Simulation summary

According to PBEsol, trigonal CO2 (carbon dioxide) (space group #152) has a calculated lowest direct bandgap of 6.268 eV.
At the PBEsol level, hexagonal SrKCO3F (space group #187) shows a calculated lowest direct bandgap of 4.161 eV. As measured, it has an optical gap of 6.36 eV (single crystal, UV transmission cut-off wavelength).
According to PBE, orthorhombic Ga3Y2N5 (space group #71) has a calculated lowest direct bandgap of 0.366 eV.
According to r²SCAN, trigonal Al2InAs3 (space group #156) has a calculated lowest direct bandgap of 1.375 eV.
According to HSE06+D3(BJ)-ATM, NaCa2LaTi4O12 (space group P-42m) has a calculated lowest direct bandgap of 3.337 eV.
At the r²SCAN level, titanium dioxide-II (space group #60) (-3% strain along the [010] axis, no transverse cell relaxation) shows a calculated lowest direct bandgap of 3.084 eV. Experiment gives unstrained TiO2 (anatase, I41/amd) a smallest direct gap of 3.5 eV.
According to rev-vdW-DF2, trigonal Ge2Sc2Te5 (space group #164) has a calculated lowest direct bandgap of 0.776 eV.
At the vdW-DF-cx level, SnSiO4 (space group C2) (+1.5% biaxial strain in the (100) plane) shows a calculated lowest direct bandgap of 2.366 eV.
According to PBE, orthorhombic ZnMgSi4O10 (space group #38) has a calculated lowest direct bandgap of 4.292 eV.
According to AM05, CdI2-type hafnium diselenide has a calculated lowest direct bandgap of 1.326 eV. When HfSe2 (P-3m1) is measured, the smallest direct gap is 2.02 eV (1T, reflectivity).
At the HSE06@PBE level, trigonal Zn2SSe (space group #156) shows a calculated lowest direct bandgap of 2.482 eV.
According to PBE, YTaO4 (space group P21) (+1% biaxial strain in the (010) plane) has a calculated lowest direct bandgap of 3.411 eV. Measurements on unstrained YTaO4 (C2/c) find an optical gap of 5.0 eV (single crystal, absorption edge from Tauc plots of polarized transmittance).
According to PBEsol, wurtzite MgSe (space group P63mc) has a calculated lowest direct bandgap of 2.527 eV. Experimentally, MgSe (zinc blende, F-43m) has a band gap of 4.05 eV (300 K).
According to HSE06@PBE, orthorhombic PAsO4 (space group #62) has a calculated lowest direct bandgap of 6.513 eV.
At the GW (G0W0 from LDA) level, B1 potassium bromide (pressurized to 4 GPa) shows a calculated lowest direct bandgap of 7.339 eV. In the lab, KBr (rock salt, Fm-3m) at ambient pressure shows a band gap of 7.4 eV (mostly low-temperature values).
At the r²SCAN+D3(BJ) level, In3GaSe4 (space group P3m1) shows a calculated lowest direct bandgap of 0.732 eV.
At the PBE level, elpasolite GaKCs2F6 shows a calculated lowest direct bandgap of 5.928 eV.
At the GW (G0W0 from PBE) level, rhombohedral YAlO3 (yttrium orthoaluminate) (space group #155) shows a calculated lowest direct bandgap of 6.084 eV.
According to HSE06, orthorhombic barium titanate ((010) in-plane biaxial strain of -1%) has a calculated lowest direct bandgap of 3.961 eV. In the lab, unstrained BaTiO3 (tetragonal, P4mm) shows a smallest direct gap of 3.05 eV (single crystal, 298 K, from k^2 extrapolation, optical absorption edge).
At the GLLB-SC level, tetragonal Zr2GeSiO8 (space group #115) ((100) in-plane biaxial strain of +3%) shows a calculated lowest direct bandgap of 8.317 eV.
According to GW (G0W0 from PBE), rutile tin dioxide (space group #136) ((001) in-plane biaxial strain of +1%) has a calculated lowest direct bandgap of 2.352 eV. Experimentally, unstrained SnO2 (P42/mnm) has a band gap of 3.5 eV (approximate).
At the HSE06 level, cubic NaNbO3 (sodium niobate) (space group #221) shows a calculated lowest direct bandgap of 3.579 eV. In the lab, NaNbO3 (Pbcm) shows a smallest direct gap of 4.45 eV (295 K, spectroscopic ellipsometry).
According to rev-vdW-DF2, rhombohedral GeSb2Te4 (GST124) (space group #160) (-1.5% [1-100] uniaxial strain) (remark: doubtful: the gap is so narrow that the bands may be crossed or inverted) has a calculated lowest direct bandgap of 0.231 eV.
At the HSE06@PBE level, W2Mo2S3Se5 (space group P3m1) (at 6 GPa) shows a calculated lowest direct bandgap of 2.049 eV.
At the GW (G0W0 from PBE) level, BSb (space group F-43m) shows a calculated lowest direct bandgap of 3.179 eV.
At the HSE06@PBE level, a 2D form of GaInSe2 (same cell size and shape as InGaS2) shows a calculated lowest direct bandgap of 2.603 eV.
According to HSE03, tetragonal Pb3STe2 (space group #139) ((001) in-plane biaxial strain of +1.6%) has a calculated lowest direct bandgap of 0.739 eV.
According to mBJ, trigonal Zn2CdSe3 (space group #156) (P3m1 chemical order, 17% hetero-pairs) has a calculated lowest direct bandgap of 2.133 eV.
At the PBEsol level, cubic YAg3Br6 (space group #225) (remark: doubtful: the gap is so narrow that the bands may be crossed or inverted) shows a calculated lowest direct bandgap of 0.717 eV.
At the HSE06@PBE level, Rb4Cl3Br (space group Pmmm) shows a calculated lowest direct bandgap of 6.038 eV.
At the r²SCANh level, trigonal AlGa4InSb6 (space group #156) shows a calculated lowest direct bandgap of 0.599 eV.
According to r²SCAN, Sc2TaVO8 (space group I-4) (-2% biaxial strain in the (001) plane) has a calculated lowest direct bandgap of 2.929 eV.